Calculated properties

CuIn4 (Pm-3m, cubic) by SOGGA => average volume per atom 24.9 A^3/atom
Hf2RuZn (P4/mmm, tetragonal) by AM05 => average volume per atom 16.8 A^3/atom
Na2MnSnCl6 (R3, rhombohedral) by GGA-PBEsol => average volume per atom 24.9 A^3/atom
NiCu2Al (I4/mmm) by SCAN+rVV10 => average volume per atom 11.4 A^3/atom
Ti2W (I4/mmm), +3% biaxial strain in the (001) plane by HISS => average volume per atom 16.8 A^3/atom
ordered Ta5Mo0.5W0.5 (C2/m, monoclinic), +1.5% biaxial strain in the (001) plane by r²SCAN => average volume per atom 17.8 A^3/atom
YPb2SbO6 (C2/m, monoclinic) by vdW-DF2 => average volume per atom 15.5 A^3/atom; vs observed: YPb2SbO6 (C2/c): volume 14.33 Å³/atom (300 K, diffraction)
YIn2ScN4 (Pm, monoclinic) by r²SCAN => average volume per atom 15.8 A^3/atom